DFT results

Formula  Symmetry  System  Theory  Remark  Result  observed
VTaSe4  P-6m2  -3% biaxial strain in the (0001) plane  PBE+D3(BJ)  -  net spin moment 0.16 μB/atom  -
tetragonal Zn<sub>3</sub>SSe<sub>2</sub>  I-4m2  -2% [001] uniaxial strain  DFT-PBEsol  without LO-TO splitting  maximum zone-center phonon frequency (no LO-TO splitting) 294 1/cm  -
trigonal Sn<sub>4</sub>C<sub>3</sub>Ge  P3m1  -  DFT-r2SCAN  -  density of electronic states g(E) within roughly 0.2 eV on either side of the Fermi level 0.208 states/eV per atom  -
LuYAl2O6  Fm-3m  -  DFT-PBE  -  formation energy -3.14 eV/atom  -
orthorhombic Mn<sub>5</sub>FeSn<sub>2</sub>  Amm2  biaxially strained by +2.4% in the (010) plane  DFT (LDA)  -  density of electronic states g(E) within roughly 0.2 eV on either side of the Fermi level 1.243 states/eV per atom; DOS spin polarization near E<sub>F</sub> -2.92 %; maximum spin magnetic moment on a single atom 2.478 μ_B  -
monoclinic PbGe<sub>9</sub>  Cm  -  DFT-PBEsol  -  calculated band-gap energy 0.00 eV  -
orthorhombic GeZrO<sub>4</sub>  Pmmn  -  DFT (LDA)  -  volume per atom 10.2 A^3/atom  GeZrO4 (I41/a): volume 10.41 Å³/atom (diffraction)
InGaAl4P6  C222  -  DFT-PBEsol  -  maximum first-shell bond length around indium 2.514 Å  -
rammelsbergite (NiAs<sub>2</sub>)  -  +2.4% [010] uniaxial strain  DFT-PBEsol  -  maximum first-shell bond length around nickel 2.373 Å; mean strain normal to the load axis -0.569 %  -
monoclinic ordered Hf<sub>1.5</sub>Zr<sub>1.5</sub>O  C2  biaxially strained by -2% in the (001) plane  DFT-PBEsol  -  volume per atom 16.6 A^3/atom  -
monoclinic Zr<sub>2</sub>SbSi<sub>3</sub>  C2/m  at the lattice parameters of Zr<sub>2</sub>GeSi<sub>3</sub>  DFT-PBE  -  mean nearest-neighbour (NN) spacing 2.542 Å; mean bond length between the Sb site and its 8 nearest neighbours 2.842 Å  -
BaCaTi2O6  P4/mmm  on the lattice of BaSrTi2O6  WC  doubtful  hole eff. mass (directional harmonic avg.) 1.173 m₀  -